Simulation summary

| crystal | symmetry | method | mean atomic volume [Å³/atom] | observed |
|---|---|---|---|---|
| SrMg₄Pd | #63 | r2SCAN | 25 | - |
| YNi₄In₆ | #187 | r2SCAN | 18 | - |
| Sr₇CaSn₈F₄₈ | #225 | r²SCAN0 | 20 | - |
| Cu₂IrO₆ | #58 | r2SCAN | 10 | - |
| Ba2GeSe4 | Pnma | r²SCAN+rVV10 | 30 | Ba2GeSe4 (P21/m): volume = 30.72 Å³/atom (diffraction) |
| K₈Li₃₁Al₈O₃₂ | #1 | r2SCAN | 11 | - |
| Ta₄GaC₂ | #63 | PBEsol | 14 | - |
| Rh₄Ge₃Sb | #6 | r2SCAN | 16 | - |
| Ti3PbC2 | P63/mmc | r2SCAN | 14 | - |
| KAlTe₂ | #140 | r²SCAN+rVV10 | 32 | - |
| Ti2Si2O7 | C2/m | PBE0 | 11 | - |
| Nb₃ZnN | #63 | r2SCAN | 14 | - |
| K₂ZrI₆ | #148 | HSE06+D3 | 39 | - |
| α-tetraphosphorus pentasulfide | - | r²SCAN+rVV10 | 24 | P4S5 (P21/m): volume = 23.20 Å³/atom (diffraction) |
| SnTe₅ | #10 | optB86b-vdW | 32 | - |
| Zr16CoSi7 | I422 | r2SCAN | 19 | - |
| Sr₃Ga₂O₆ | #148 | r2SCAN | 16 | - |
| Hf₃MoCu₂ | #65 | r2SCAN | 17 | - |
| BiTeSe | #12 | r2SCAN | 34 | - |
| Cd₃BeTe₄ | #121 | HSE06+D3 | 30 | - |
| Mn₂ZnGa | #123 | r2SCAN | 14 | - |
| Ca16Al24Cr3TeO64 | I-4 | r2SCAN | 15 | - |
| Mg₇NiO₈ | #123 | r²SCAN+U | 9 | - |
| Ni₅Ga₃ | #65 | r2SCAN | 12 | volume = 11.92 Å³/atom (diffraction) |